DFT results

With Stillinger-Weber (force field), we obtain for ZnS (zinc sulfide) [P3m1] a V/N of 19.7 Å3/atom. Measurements on ZnS (10-layer polytype, P63mc) find a volume of 19.76 Å³/atom (diffraction).
With DFT (r2SCAN), we obtain for NPdV3 [Pm-3m] a V/N of 12.0 Å3/atom.
Calculations on BrC2NO [P-1] with rVV10 yield a V/N of 18.4 Å3/atom.
Calculations on Ag3As (silver arsenide) [Pm-3m] with DFT (PBEsol) yield a V/N of 29.4 Å3/atom.
Calculations on Co2Ge2Ni [P3m1] with DFT (LDA) yield a V/N of 12.2 Å3/atom.
Calculations on AsGa3Sb2 [Cmc2_1] with DFT (r2SCAN) yield a V/N of 26.7 Å3/atom.
With PET-MAD-S 1.6 (machine-learned potential), we obtain for Pb2SSe4TeZn4 [Cm] a V/N of 28.0 Å3/atom.
With DFT (LDA), we obtain for ScVB4 [P6/mmm] a V/N of 8.4 Å3/atom.
With DFT (PBEsol), we obtain for YAgCuIn [Imm2] a V/N of 19.0 Å3/atom.
Calculations on ordered AlP0.5Sb0.5 [R3m] with DFT (PBEsol) yield a V/N of 24.5 Å3/atom.
Calculations on AcZn2PAs3N [Cm] with DFT (PBEsol) yield a V/N of 20.6 Å3/atom.
With DFT (PBEsol), we obtain for Ba3N8O6P6 [P-3] a V/N of 13.0 Å3/atom. Measurements on it find a volume of 13.03 Å³/atom (297 K, diffraction).
Calculations on CdGaZr4 [I422] (+1% strain applied along the [110] axis) with MACE-MPA-0 (machine-learned potential) yield a V/N of 21.9 Å3/atom.
Calculations on AlMo2N4Ti [P3m1] with DFT (r2SCAN) yield a V/N of 11.6 Å3/atom.
Calculations on Pt2ScSi2 [C2/m] with MACE-MPA-0 (machine-learned potential) yield a V/N of 16.8 Å3/atom.
Calculations on N3TaZr2 [C2/m] with hybrid DFT (HSE06) yield a V/N of 11.4 Å3/atom.